Relaxed structures from a DFT study of B on S's site in PbS (Fm-3m)

They can include metastable forms and reference structures, such as a clean host or a free molecule. Learned potentials proposed many of the starting structures, and made any amorphous part.

A periodic cell (BPb64S63, charge -3), relaxed in r2SCAN+rVV10:
128
Lattice="-11.8838 0 11.8838 0 11.8838 11.8838 -11.8838 11.8838 0" pbc="T T T"
Pb -2.945 2.972 0.041
Pb -8.908 8.933 0.042
Pb -2.951 0.041 2.971
S -3.038 2.972 2.971
Pb -8.913 5.947 2.971
S -5.936 5.946 2.964
Pb -2.951 5.902 2.971
S -8.913 8.848 2.971
Pb -11.842 8.933 2.976
Pb -5.984 8.933 2.966
S -11.901 11.868 2.978
S -5.943 2.971 5.941
Pb -2.956 2.972 5.903
S -8.92 5.947 5.948
Pb -5.957 5.931 5.926
S -2.976 5.945 5.945
S -11.892 8.917 5.95
Pb -8.918 8.933 5.9
S -5.945 8.917 5.939
S -14.859 11.882 5.945
Pb -11.877 11.897 5.935
S -8.92 11.867 5.96
S -11.903 14.856 5.96
S -8.912 2.971 8.846
Pb -8.913 0.041 8.933
Pb -11.843 2.972 8.939
Pb -5.981 2.971 8.928
S -11.887 5.945 8.923
Pb -8.913 5.902 8.934
S -5.94 5.945 8.908
S -14.855 8.914 8.913
Pb -11.868 8.914 8.918
S -8.913 8.914 8.913
Pb -5.957 8.914 8.908
S -2.971 8.914 8.913
S -17.823 11.882 8.908
Pb -14.855 11.9 8.913
S -11.886 11.882 8.918
Pb -8.913 11.925 8.893
S -5.939 11.882 8.903
S -14.855 14.856 8.913
Pb -11.845 14.856 8.898
Pb -5.984 14.855 8.886
Pb -14.855 17.81 8.913
S -11.887 17.829 8.917
Pb -8.913 17.786 8.893
S -8.914 14.855 8.979
S -11.898 2.972 11.869
S -14.845 5.945 11.881
Pb -11.867 5.931 11.902
S -8.906 5.96 11.866
S -17.818 8.916 11.876
Pb -14.85 8.914 11.9
S -11.88 8.911 11.887
Pb -8.908 8.894 11.927
S -5.934 8.911 11.876
Pb -23.751 11.896 11.9
S -20.79 11.867 11.867
Pb -17.834 11.896 11.891
S -14.85 11.882 11.881
Pb -11.868 11.896 11.9
S -8.906 11.88 11.878
Pb -5.949 11.893 11.891
S -2.961 11.883 11.881
S -17.807 14.856 11.865
Pb -14.87 14.855 11.923
S -11.883 14.856 11.885
Pb -8.908 14.855 11.883
S -5.931 14.855 11.873
Pb -17.833 17.814 11.892
S -14.85 17.829 11.881
Pb -11.868 17.814 11.9
S -8.906 17.83 11.878
Pb -5.949 17.817 11.891
Pb -14.85 20.797 11.9
S -11.881 20.801 11.887
Pb -20.801 14.856 12.247
S -17.808 11.867 14.848
S -5.936 11.88 14.848
Pb -5.941 14.855 14.849
S -17.809 17.843 14.848
S -11.901 5.96 14.862
S -14.854 8.914 14.855
Pb -11.842 8.894 14.86
Pb -5.984 8.894 14.85
S -8.912 8.978 14.855
Pb -14.875 11.925 14.855
S -11.889 11.881 14.862
Pb -8.913 11.88 14.855
Pb -20.797 12.246 14.855
Pb -23.404 14.855 14.85
B -20.797 14.855 14.855
Pb -18.189 14.856 14.859
S -14.788 14.855 14.854
Pb -11.885 14.856 14.86
S -8.913 14.855 14.855
Pb -20.797 17.464 14.854
Pb -14.875 17.786 14.854
S -11.89 17.831 14.862
S -14.854 20.798 14.855
Pb -20.792 14.855 17.462
Pb -14.859 8.914 17.81
S -11.892 8.911 17.834
Pb -8.918 8.895 17.784
Pb -17.843 11.897 17.808
S -14.865 11.883 17.829
Pb -11.877 11.894 17.818
S -8.919 11.881 17.832
Pb -5.958 11.896 17.81
S -17.811 14.855 17.84
Pb -14.882 14.856 17.784
S -11.895 14.856 17.837
Pb -8.918 14.856 17.826
Pb -23.76 17.815 17.818
S -20.804 17.844 17.843
Pb -17.843 17.814 17.809
S -14.865 17.829 17.829
Pb -11.877 17.818 17.819
S -17.829 20.794 17.823
Pb -14.859 20.798 17.81
Pb -14.855 11.899 20.796
S -11.887 11.883 20.807
S -14.855 14.856 20.797
S -17.823 17.829 20.787
Pb -14.855 17.812 20.797
Pb -23.752 20.798 20.801
S -20.797 20.797 20.797
Pb -17.842 20.798 20.792

A periodic cell (BPb64S63, charge -1, atomic moments summing to 1.1 μB), relaxed in r2SCAN+rVV10:
128
Lattice="-11.8838 0 11.8838 0 11.8838 11.8838 -11.8838 11.8838 0" pbc="T T T"
Pb -2.948 2.971 0.029
Pb -8.912 8.925 0.023
Pb -2.958 0.027 2.973
Pb -5.935 2.971 2.968
S -3.005 2.972 2.974
Pb -8.912 5.944 2.972
Pb -2.959 5.915 2.973
S -5.937 5.952 2.976
Pb -11.86 8.926 2.971
S -8.91 8.934 2.972
Pb -5.961 8.925 2.974
S -11.864 11.886 2.975
Pb -8.915 2.972 5.949
Pb -2.972 2.972 5.921
Pb -5.943 5.945 5.94
S -2.967 5.942 5.943
S -8.908 5.952 5.946
S -11.877 8.911 5.94
Pb -8.909 8.926 5.922
S -5.936 8.915 5.947
S -14.851 11.885 5.943
Pb -11.883 11.867 5.945
S -8.913 11.888 5.925
S -11.852 14.855 5.913
S -5.909 2.972 5.974
Pb -8.911 0.027 8.925
Pb -11.855 2.971 8.936
S -8.909 2.971 8.878
Pb -5.963 2.971 8.912
S -11.88 5.945 8.913
Pb -8.911 5.915 8.925
S -5.941 5.942 8.916
S -14.852 8.912 8.915
Pb -11.872 8.908 8.918
S -8.911 8.913 8.915
Pb -5.95 8.917 8.911
S -2.969 8.914 8.915
S -17.824 11.885 8.916
Pb -14.853 11.891 8.914
S -11.881 11.884 8.913
Pb -8.912 11.911 8.903
S -5.941 11.881 8.916
S -14.853 14.855 8.914
Pb -11.861 14.854 8.916
Pb -5.968 14.855 8.892
Pb -14.854 17.819 8.914
S -11.881 17.825 8.913
Pb -8.912 17.799 8.903
S -8.913 14.855 8.95
Pb -11.881 0.02 11.887
S -11.911 2.97 11.856
S -14.855 5.945 11.887
Pb -11.881 5.921 11.887
S -8.909 5.938 11.904
Pb -5.939 5.959 11.884
S -17.828 8.91 11.89
Pb -14.85 8.908 11.896
S -11.886 8.911 11.882
Pb -8.913 8.9 11.907
S -5.944 8.915 11.89
S -20.793 11.886 11.903
Pb -17.823 11.866 11.883
S -14.855 11.884 11.886
Pb -11.88 11.881 11.888
S -8.914 11.874 11.883
Pb -5.946 11.898 11.891
S -2.971 11.881 11.887
S -17.855 14.855 11.915
Pb -14.852 14.854 11.907
S -11.914 14.854 11.854
Pb -8.908 14.854 11.88
S -5.962 14.855 11.907
S -14.855 17.825 11.887
Pb -11.88 17.827 11.888
S -8.914 17.835 11.884
Pb -5.946 17.811 11.891
Pb -14.85 20.801 11.895
S -11.885 20.797 11.882
Pb -20.74 14.854 12.148
Pb -18.087 14.855 14.8
S -11.863 5.938 14.859
S -14.852 8.913 14.857
Pb -11.861 8.901 14.855
S -8.911 8.893 14.857
Pb -5.962 8.9 14.858
S -17.842 11.888 14.854
Pb -14.864 11.911 14.855
S -11.885 11.874 14.853
Pb -8.912 11.881 14.855
S -5.938 11.876 14.86
Pb -20.795 12.134 14.856
Pb -23.504 14.855 14.911
B -20.795 14.855 14.856
S -14.817 14.855 14.854
Pb -11.888 14.855 14.86
S -8.911 14.855 14.856
Pb -20.796 17.574 14.856
S -17.841 17.824 14.855
Pb -14.865 17.799 14.855
S -11.883 17.834 14.853
S -14.852 20.797 14.857
Pb -20.85 14.855 17.564
Pb -11.884 5.96 17.829
Pb -14.857 8.917 17.817
S -11.877 8.916 17.823
Pb -8.909 8.901 17.806
Pb -17.825 11.905 17.826
S -14.851 11.881 17.826
Pb -11.877 11.898 17.822
S -8.908 11.876 17.829
Pb -5.943 11.883 17.824
Pb -14.875 14.855 17.799
S -11.86 14.855 17.805
S -20.797 17.824 17.81
Pb -17.825 17.806 17.826
S -14.851 17.829 17.826
Pb -11.877 17.812 17.822
S -17.819 20.797 17.831
Pb -14.856 20.793 17.818
S -17.795 14.856 17.856
Pb -14.853 11.899 20.798
S -11.881 11.881 20.797
S -14.853 14.855 20.798
S -17.825 17.829 20.801
Pb -14.853 17.811 20.798
Pb -23.756 20.801 20.802
S -20.794 20.797 20.799
Pb -17.833 20.793 20.795

A periodic cell (BPb64S63, charge +1), relaxed in r2SCAN+rVV10:
128
Lattice="-11.8838 0 11.8838 0 11.8838 11.8838 -11.8838 11.8838 0" pbc="T T T"
Pb -5.954 5.956 0.012
Pb -8.912 8.954 0.043
S -6.096 5.949 2.943
S -8.873 9.013 2.931
S -2.868 2.964 2.979
Pb -0.052 2.985 2.958
Pb -8.936 5.995 2.994
Pb -3.073 5.965 2.971
Pb -11.905 8.966 2.982
Pb -5.986 8.954 2.97
Pb -14.837 11.89 2.979
S -11.875 11.871 2.966
Pb -5.938 0.009 5.949
Pb -5.957 5.964 5.942
S -2.936 5.971 5.935
Pb -14.86 8.93 5.939
S -5.983 8.92 5.935
S -14.851 11.901 5.94
Pb -11.891 11.914 5.948
S -8.907 11.871 5.933
Pb -8.933 2.996 6.01
S -5.96 2.978 5.957
Pb -11.908 5.966 5.966
Pb -0.102 5.997 6.043
S -11.921 8.96 5.979
Pb -8.925 8.966 5.962
Pb -14.85 14.856 5.962
S -11.904 14.917 5.962
Pb -8.899 14.87 5.994
S -8.865 5.938 6.115
S -5.936 5.948 8.848
S -11.872 5.961 8.838
S -8.922 14.849 8.81
Pb -8.919 0.056 8.943
Pb -11.868 2.999 8.934
S -8.911 2.979 8.875
Pb -5.967 2.961 8.902
Pb -8.9 5.941 8.883
Pb -14.835 5.959 8.893
Pb -2.953 5.957 8.895
Pb -17.821 8.932 8.9
S -14.855 8.931 8.912
Pb -11.882 8.93 8.918
S -8.912 8.928 8.859
S -2.979 8.926 8.92
Pb -5.952 8.954 8.889
S -17.824 11.896 8.908
Pb -14.848 11.901 8.905
S -11.883 11.902 8.91
Pb -8.921 11.891 8.894
S -5.936 11.896 8.907
S -14.856 14.872 8.914
Pb -11.904 14.857 8.908
S -11.876 17.855 8.878
Pb -8.913 17.849 9.014
Pb -5.775 5.967 11.717
Pb -11.888 0.022 11.899
Pb -14.841 2.978 11.874
S -11.893 2.964 11.91
Pb -11.944 5.939 11.893
S -14.811 5.953 11.856
S -17.824 8.897 11.882
Pb -14.843 8.931 11.879
S -11.882 8.919 11.939
S -5.929 8.908 11.87
Pb -8.889 9.01 11.91
Pb -2.947 8.953 11.895
S -20.781 11.886 11.901
Pb -17.808 11.872 11.865
S -14.85 11.896 11.882
Pb -11.891 11.893 11.88
S -8.91 11.872 11.87
Pb -5.931 11.911 11.872
S -2.966 11.896 11.878
S -17.856 14.842 11.915
Pb -14.844 14.845 11.909
S -11.899 14.862 11.902
Pb -8.915 14.88 11.927
S -5.956 14.859 11.898
S -14.79 17.831 11.879
Pb -11.884 17.847 11.898
S -11.877 20.804 11.925
S -8.886 17.832 12.037
Pb -20.719 14.789 12.219
S -8.701 5.869 12.335
B -19.998 17.679 14.057
S -18.277 17.752 14.643
S -12.192 5.824 14.674
S -8.797 9.176 14.739
Pb -5.968 9.009 14.83
S -17.843 11.886 14.84
Pb -20.779 11.978 14.837
Pb -18.158 14.789 14.778
S -8.849 14.961 14.791
Pb -14.825 17.824 14.841
S -12.057 17.821 14.807
S -14.83 8.923 14.858
Pb -11.993 9.021 14.88
Pb -14.884 11.939 14.861
S -11.905 11.873 14.86
S -5.928 11.872 14.852
Pb -8.932 11.988 14.873
S -14.816 14.862 14.853
Pb -11.952 14.879 14.874
Pb -5.986 14.881 14.856
S -14.801 20.81 14.853
Pb -9.671 6.611 15.613
Pb -14.877 8.971 17.848
Pb -17.84 11.906 17.83
S -14.863 11.915 17.819
S -8.917 11.873 17.848
S -17.851 14.848 17.834
Pb -14.876 14.883 17.811
S -11.906 14.893 17.849
S -14.78 17.844 17.814
S -17.881 20.803 17.823
S -11.963 8.993 17.905
Pb -8.938 9.021 17.935
Pb -11.921 11.929 17.863
Pb -17.835 17.823 17.885
S -20.615 17.708 18.134
Pb -11.907 8.971 20.819
Pb -14.853 11.914 20.795
S -11.877 11.916 20.806
Pb -17.815 14.861 20.783
S -14.854 14.867 20.796
S -17.797 17.837 20.753
S -20.801 20.809 20.771

A periodic cell (BPb64S63, charge +3), relaxed in r2SCAN+rVV10:
128
Lattice="-11.8838 0 11.8838 0 11.8838 11.8838 -11.8838 11.8838 0" pbc="T T T"
Pb -5.929 5.933 0.009
S -2.664 2.915 2.924
S -5.996 6.082 2.939
Pb -5.881 2.971 2.983
Pb -8.883 5.948 2.988
S -8.895 9.128 2.967
S -11.902 11.844 2.955
Pb -9.065 11.839 2.954
Pb -14.822 11.871 2.966
S -8.873 5.916 5.918
S -11.866 8.911 5.936
Pb -2.959 8.906 5.948
Pb -17.809 11.879 5.945
S -14.853 11.906 5.919
S -8.918 11.86 5.94
S -11.946 14.845 5.941
Pb -8.881 2.974 5.962
Pb -11.852 5.964 5.976
Pb -5.916 5.963 5.982
S -2.933 5.967 5.976
Pb -14.802 8.915 5.974
Pb -8.886 8.914 5.966
S -5.939 8.853 5.95
Pb -11.892 11.871 5.966
Pb -5.937 11.882 6.007
Pb -8.9 14.834 6.035
Pb -14.812 14.858 5.965
Pb -11.878 17.829 5.961
S -5.998 2.93 6.107
S -17.82 11.877 8.839
S -14.851 14.838 8.847
S -8.942 14.85 8.797
S -11.863 5.923 8.922
S -5.936 5.931 8.866
Pb -14.804 5.962 8.93
Pb -8.889 5.957 8.928
S -14.845 8.906 8.915
Pb -11.872 8.899 8.911
S -8.903 8.904 8.914
Pb -5.915 8.881 8.894
S -2.96 8.896 8.906
Pb -8.909 11.848 8.909
Pb -14.817 11.869 8.889
S -11.87 11.866 8.902
S -5.934 11.864 8.861
Pb -2.957 11.85 8.897
Pb -17.777 14.824 8.873
Pb -11.899 14.85 8.9
Pb -14.844 17.816 8.922
S -11.873 17.81 8.914
Pb -11.889 20.772 8.904
Pb -5.903 14.847 9.003
S -8.901 2.956 9.13
Pb -17.809 11.695 11.706
Pb -9.066 2.941 11.846
Pb -0.028 11.827 11.841
S -11.901 2.947 11.858
Pb -14.825 2.954 11.884
S -14.86 5.911 11.917
S -8.926 5.939 11.863
Pb -11.893 5.957 11.882
Pb -5.941 5.992 11.905
S -17.822 8.838 11.899
Pb -14.822 8.877 11.883
S -11.873 8.894 11.879
Pb -8.913 8.899 11.858
S -5.935 8.852 11.887
S -20.817 11.847 11.851
S -14.854 11.849 11.858
Pb -11.862 11.851 11.864
S -8.906 11.893 11.893
Pb -5.928 11.868 11.882
S -2.992 11.861 11.871
Pb -14.745 14.805 11.894
S -11.872 14.833 11.865
Pb -8.891 14.852 11.887
S -14.858 17.797 11.938
Pb -11.88 17.815 11.877
S -8.914 17.778 11.902
Pb -14.844 20.765 11.868
S -11.877 20.773 11.883
Pb -8.933 20.775 11.855
S -5.949 14.819 12.031
S -17.855 14.627 12.345
B -17.882 14.013 14.039
S -17.853 12.309 14.632
S -14.551 14.709 14.72
S -17.987 18.081 14.729
Pb -8.898 6.027 14.85
S -14.847 8.838 14.847
Pb -17.779 8.851 14.835
Pb -14.739 11.877 14.821
S -11.868 11.851 14.843
S -5.952 12.008 14.819
S -11.94 5.928 14.855
Pb -14.809 5.952 14.872
S -8.934 8.791 14.86
Pb -11.897 8.888 14.861
Pb -5.903 8.986 14.857
Pb -8.885 11.875 14.862
Pb -11.793 14.843 14.855
Pb -23.74 14.87 14.88
S -8.709 14.892 14.9
S -11.896 17.799 14.86
Pb -14.728 17.902 14.879
S -14.84 20.759 14.853
Pb -11.886 20.784 14.859
Pb -17.1 15.596 15.623
S -11.877 8.902 17.825
S -14.85 11.929 17.806
Pb -11.875 11.86 17.828
S -8.905 11.898 17.782
S -11.901 14.848 17.813
S -20.744 17.837 17.838
S -17.816 20.764 17.84
Pb -14.727 14.865 17.92
S -14.778 17.883 17.891
Pb -20.8 20.783 17.851
Pb -17.787 17.935 17.951
S -17.995 14.714 18.109
S -11.875 11.868 20.782
S -14.846 14.844 20.772
Pb -11.888 14.847 20.796
Pb -20.804 17.838 20.798
S -17.813 17.821 20.779
S -20.785 20.791 20.803
Pb -17.798 20.767 20.78
Pb -20.816 23.723 20.786

A periodic cell (BPb64S63, charge -2, atomic moments summing to 0.6 μB), relaxed in r2SCAN+rVV10:
128
Lattice="-11.8838 0 11.8838 0 11.8838 11.8838 -11.8838 11.8838 0" pbc="T T T"
Pb -2.94 2.972 0.037
Pb -8.907 8.932 0.038
Pb -2.949 0.035 2.975
Pb -5.94 2.974 2.97
S -3.01 2.975 2.977
Pb -8.91 5.943 2.974
Pb -2.954 5.917 2.975
S -5.916 5.966 2.977
Pb -11.845 8.933 2.976
S -8.907 8.858 2.976
Pb -5.97 8.928 2.973
S -11.901 11.869 2.978
Pb -8.913 2.974 5.943
Pb -2.963 2.974 5.916
Pb -5.942 5.948 5.941
S -2.964 5.946 5.949
S -11.877 8.916 5.947
Pb -8.91 8.928 5.913
S -5.936 8.925 5.948
S -14.853 11.892 5.946
Pb -11.885 11.871 5.931
S -8.913 11.9 5.938
S -11.849 14.858 5.914
S -5.906 2.981 5.978
S -8.906 5.966 5.968
Pb -8.909 0.034 8.935
Pb -11.847 2.971 8.944
S -8.907 2.974 8.872
Pb -5.967 2.974 8.92
S -11.877 5.943 8.921
Pb -8.909 5.916 8.93
S -5.935 5.946 8.919
S -14.849 8.916 8.918
Pb -11.866 8.91 8.918
S -8.908 8.916 8.918
Pb -5.952 8.92 8.917
S -2.966 8.917 8.918
S -17.821 11.891 8.914
Pb -14.854 11.895 8.914
S -11.882 11.886 8.915
Pb -8.909 11.916 8.902
S -5.938 11.889 8.913
S -14.851 14.858 8.916
Pb -11.852 14.858 8.911
Pb -5.973 14.859 8.888
Pb -14.848 17.821 8.919
S -11.879 17.826 8.92
Pb -8.909 17.797 8.897
S -8.911 14.858 8.96
S -11.909 2.971 11.859
S -14.846 5.944 11.889
Pb -11.879 5.919 11.888
S -8.904 5.932 11.896
S -17.821 8.916 11.89
Pb -14.849 8.911 11.901
S -11.879 8.907 11.888
Pb -8.907 8.902 11.921
S -5.938 8.916 11.889
Pb -23.75 11.906 11.901
S -20.789 11.869 11.867
Pb -17.837 11.871 11.882
S -14.852 11.886 11.885
Pb -11.876 11.883 11.892
S -8.911 11.866 11.866
Pb -5.945 11.9 11.898
S -2.962 11.883 11.884
S -17.853 14.859 11.919
Pb -14.856 14.858 11.916
S -11.913 14.851 11.854
Pb -8.906 14.857 11.889
S -5.949 14.858 11.898
Pb -17.817 17.844 11.902
S -14.847 17.826 11.889
Pb -11.866 17.824 11.901
S -8.906 17.822 11.893
Pb -5.949 17.815 11.894
Pb -14.846 20.803 11.903
S -11.881 20.8 11.887
Pb -20.76 14.881 12.206
Pb -18.147 14.832 14.823
Pb -20.816 17.522 14.834
S -11.871 5.931 14.864
S -14.849 8.917 14.86
Pb -11.847 8.903 14.861
Pb -5.973 8.899 14.857
S -8.908 8.975 14.86
S -17.83 11.901 14.855
Pb -14.865 11.916 14.858
S -11.901 11.866 14.857
Pb -8.909 11.888 14.858
S -5.942 11.895 14.857
Pb -20.772 12.191 14.881
Pb -23.444 14.88 14.892
B -20.794 14.858 14.857
S -14.809 14.858 14.856
Pb -11.879 14.858 14.861
S -8.909 14.858 14.859
S -17.801 17.847 14.856
Pb -14.871 17.797 14.858
S -11.874 17.823 14.862
S -14.85 20.8 14.86
Pb -20.828 14.831 17.506
Pb -14.851 8.92 17.815
S -11.878 8.916 17.83
Pb -8.91 8.899 17.795
Pb -17.823 11.912 17.827
S -14.855 11.889 17.83
Pb -11.869 11.9 17.823
S -8.911 11.895 17.826
Pb -5.952 11.892 17.816
Pb -14.879 14.859 17.795
S -11.869 14.858 17.819
Pb -23.748 17.844 17.835
Pb -17.836 17.808 17.815
S -14.854 17.834 17.834
Pb -11.874 17.815 17.819
S -17.819 20.799 17.832
Pb -14.855 20.797 17.815
S -17.794 14.861 17.858
S -20.795 17.847 17.851
Pb -14.849 11.901 20.803
S -11.883 11.882 20.805
S -14.851 14.859 20.801
S -17.817 17.834 20.797
Pb -14.852 17.815 20.798
Pb -23.748 20.802 20.805
S -20.791 20.8 20.802
Pb -17.836 20.797 20.796

A periodic cell (BPb64S63, atomic moments summing to 0.5 μB), relaxed in r2SCAN+rVV10:
128
Lattice="-11.8838 0 11.8838 0 11.8838 11.8838 -11.8838 11.8838 0" pbc="T T T"
Pb -0.013 0.024 0.012
Pb -2.946 0.049 2.978
Pb -5.926 3.04 2.977
S -2.916 3.046 2.985
Pb -8.877 5.968 2.974
S -6.004 6.021 2.952
Pb -11.893 8.983 2.978
S -8.92 9.099 2.977
S -11.888 11.943 2.979
Pb -8.918 11.894 2.982
Pb -2.985 2.992 5.949
Pb -5.957 5.963 5.907
S -3.009 5.965 5.922
Pb -0.049 5.966 5.946
S -11.908 8.938 5.949
S -5.961 8.93 5.915
S -14.876 11.908 5.945
S -11.883 14.879 5.949
Pb -5.958 0.012 5.965
Pb -8.918 2.975 5.962
S -5.94 2.977 5.993
S -8.949 5.944 6.023
Pb -11.895 5.965 5.974
Pb -8.938 8.93 5.978
Pb -11.905 11.898 5.955
S -8.932 11.882 5.964
Pb -5.955 11.869 5.978
Pb -8.95 14.852 6.006
S -5.964 5.965 8.781
Pb -11.899 2.992 8.939
Pb -5.94 2.97 8.904
S -11.911 5.965 8.928
Pb -8.954 5.956 8.922
Pb -2.974 5.969 8.907
S -14.881 8.937 8.905
Pb -11.903 8.928 8.927
S -8.937 8.917 8.925
Pb -5.961 8.94 8.908
S -2.989 8.946 8.906
Pb -0.018 8.933 8.921
S -17.847 11.902 8.923
Pb -14.868 11.896 8.921
S -11.906 11.909 8.923
Pb -8.936 11.867 8.946
S -5.965 11.898 8.929
Pb -2.978 11.896 8.929
S -8.925 14.845 8.865
S -14.869 14.877 8.928
Pb -11.906 14.872 8.933
Pb -5.941 14.87 8.946
S -11.915 17.848 8.923
Pb -8.938 17.843 8.933
S -8.923 2.978 9.005
Pb -5.997 5.935 11.658
S -14.853 5.977 11.842
S -5.964 8.969 11.842
S -14.846 17.858 11.838
Pb -14.851 3.001 11.898
S -11.889 3.009 11.901
Pb -17.835 5.973 11.869
Pb -11.897 5.972 11.918
Pb -20.808 8.937 11.873
Pb -14.861 8.944 11.875
S -11.896 8.945 11.892
Pb -2.998 8.922 11.896
S -17.837 8.96 11.854
S -20.809 11.876 11.9
Pb -17.835 11.902 11.877
S -14.871 11.921 11.89
Pb -11.893 11.906 11.891
S -8.929 11.885 11.907
Pb -5.952 11.913 11.873
S -2.982 11.921 11.885
Pb -20.795 14.871 11.906
Pb -14.858 14.907 11.891
S -11.891 14.886 11.888
Pb -8.913 14.874 11.919
S -5.946 14.891 11.937
S -8.918 17.835 11.946
Pb -11.886 17.856 11.873
S -11.899 20.836 11.886
S -8.895 5.899 12.043
Pb -8.912 8.879 11.963
S -17.842 14.903 11.954
S -17.43 18.169 14.426
Pb -14.878 5.982 14.847
Pb -17.815 8.936 14.85
S -14.863 8.998 14.848
Pb -11.854 3.056 14.872
S -12.071 6.01 14.862
Pb -11.864 8.904 14.863
S -8.902 8.986 14.863
Pb -5.993 9.138 14.858
S -17.889 11.93 14.872
Pb -14.833 11.894 14.862
S -11.91 11.932 14.865
Pb -8.938 11.865 14.869
S -5.956 12.006 14.864
Pb -17.7 14.815 14.914
S -14.81 14.946 14.88
Pb -11.849 14.871 14.872
S -8.879 14.944 14.877
Pb -20.918 17.084 14.922
Pb -14.605 17.862 14.883
S -11.774 17.887 14.869
S -14.847 20.886 14.85
B -18.624 17.272 15.336
Pb -14.869 8.932 17.825
S -11.905 8.937 17.829
Pb -8.93 8.872 17.786
S -14.871 11.903 17.824
Pb -11.892 11.894 17.845
S -8.931 11.877 17.841
S -11.874 14.877 17.847
Pb -17.979 17.704 17.775
S -14.915 17.834 17.772
S -17.86 20.785 17.767
Pb -14.906 20.79 17.802
S -17.81 14.804 17.922
Pb -14.843 14.877 17.863
S -20.894 17.791 17.939
S -11.903 11.909 20.807
Pb -8.929 11.872 20.801
S -14.863 14.883 20.817
S -17.87 17.827 20.848
Pb -14.901 17.848 20.784
S -20.816 20.809 20.797
Pb -17.849 20.782 20.773

A periodic cell (BPb64S63, charge +2, atomic moments summing to 0.4 μB), relaxed in r2SCAN+rVV10:
128
Lattice="-11.8838 0 11.8838 0 11.8838 11.8838 -11.8838 11.8838 0" pbc="T T T"
S -6.089 5.943 2.935
S -8.867 9.153 2.926
Pb -5.953 2.996 2.975
S -2.873 2.961 2.971
Pb -0.043 2.989 2.953
Pb -8.926 6.005 2.987
Pb -3.063 5.971 2.971
Pb -11.903 8.972 2.978
Pb -14.834 11.887 2.975
S -11.871 11.851 2.965
Pb -5.932 0.012 5.945
S -5.953 2.981 5.92
Pb -5.939 5.962 5.936
S -2.932 5.966 5.937
Pb -14.852 8.93 5.938
S -5.975 8.922 5.926
S -14.85 11.902 5.936
S -8.905 11.851 5.931
Pb -8.92 3 5.984
Pb -11.909 5.975 5.97
Pb -0.102 5.997 6.046
S -11.909 8.963 5.968
Pb -8.918 8.971 5.962
Pb -11.891 11.905 5.951
Pb -5.939 11.889 5.955
Pb -14.842 14.857 5.954
S -11.891 14.917 5.952
Pb -8.893 14.874 5.987
S -8.862 5.913 6.11
S -5.932 5.947 8.839
S -11.875 5.956 8.848
S -8.91 14.845 8.818
Pb -8.91 0.017 8.921
Pb -11.887 2.997 8.925
Pb -14.837 5.965 8.897
Pb -8.891 5.978 8.876
Pb -2.947 5.964 8.891
Pb -17.809 8.933 8.896
S -14.847 8.929 8.908
Pb -11.877 8.931 8.912
S -8.903 8.933 8.855
S -2.972 8.929 8.916
Pb -5.941 8.952 8.888
S -17.816 11.896 8.901
Pb -14.843 11.892 8.902
S -11.875 11.902 8.911
Pb -8.914 11.886 8.896
S -5.929 11.899 8.905
Pb -17.803 14.838 8.898
S -14.85 14.869 8.91
Pb -11.894 14.857 8.902
S -11.877 17.851 8.877
Pb -8.912 17.856 9.008
S -8.9 2.98 9.082
Pb -5.761 5.963 11.706
Pb -17.787 11.867 11.847
S -11.877 2.969 11.876
Pb -11.943 5.948 11.888
Pb -17.821 5.961 11.882
S -14.801 5.954 11.862
S -17.813 8.903 11.874
Pb -14.836 8.933 11.87
S -11.869 8.925 11.932
S -5.919 8.919 11.864
Pb -20.787 8.952 11.903
Pb -8.878 9.02 11.9
Pb -2.944 8.953 11.886
S -20.777 11.876 11.865
S -14.84 11.896 11.876
Pb -11.883 11.895 11.876
S -8.902 11.888 11.862
Pb -5.922 11.907 11.867
S -2.96 11.899 11.875
Pb -0.01 11.889 11.883
Pb -20.757 14.751 11.939
S -17.802 14.84 11.863
Pb -14.838 14.838 11.863
S -11.859 14.865 11.899
Pb -8.914 14.879 11.897
S -5.946 14.867 11.891
S -14.778 17.832 11.877
Pb -11.876 17.847 11.883
S -11.865 20.807 11.919
S -8.874 17.826 12.034
S -8.688 5.897 12.324
B -19.975 17.727 14.036
S -18.264 17.781 14.633
S -12.176 5.805 14.687
S -8.791 9.201 14.735
Pb -17.844 8.952 14.847
Pb -5.956 9.02 14.821
S -17.805 11.877 14.838
S -5.918 11.888 14.847
Pb -17.879 14.751 14.817
S -15.02 14.864 14.845
S -12.049 17.797 14.807
Pb -14.815 17.862 14.835
S -14.795 20.817 14.847
S -14.829 8.927 14.854
Pb -11.975 9.03 14.877
Pb -20.804 11.941 14.864
Pb -14.861 11.901 14.855
S -11.875 11.874 14.859
Pb -8.916 11.98 14.86
Pb -11.925 14.884 14.864
S -8.936 15.021 14.881
Pb -9.663 6.623 15.608
Pb -14.868 8.969 17.847
S -14.858 11.911 17.817
S -8.913 11.874 17.82
S -17.815 14.853 17.821
Pb -14.864 14.881 17.833
S -11.871 14.898 17.816
S -14.786 17.839 17.819
S -17.872 20.809 17.814
S -11.952 8.996 17.897
Pb -8.933 9.03 17.919
Pb -11.912 11.922 17.857
Pb -17.827 17.832 17.887
S -20.626 17.689 18.121
S -17.802 17.839 20.745
Pb -11.903 8.97 20.813
Pb -14.847 11.909 20.793
S -11.872 11.911 20.803
Pb -17.8 14.862 20.787
S -14.849 14.867 20.794
S -20.793 20.812 20.773
Pb -14.842 14.862 23.744
